Compound & Space group & experiment & Functional & net magnetic moment μ [μB/atom] \\
\hline
monoclinic LiCrOF$_3$ & P2$_1$ & - & PBE+U & 0.33 \\
CoPtNi2 & R-3m & - & r2SCAN+rVV10 & 0.91 \\
LiCoPO4 & I-4 & LiCoPO4 (olivine, orthorhombic, Pnma): saturation moment per atom = 0.5143 μB (along b, pulsed-field magnetization) & rev-vdW-DF2 & 0.43 \\
orthorhombic TiNbO$_4$ & Pca2$_1$ & - & PBE & 0.12 \\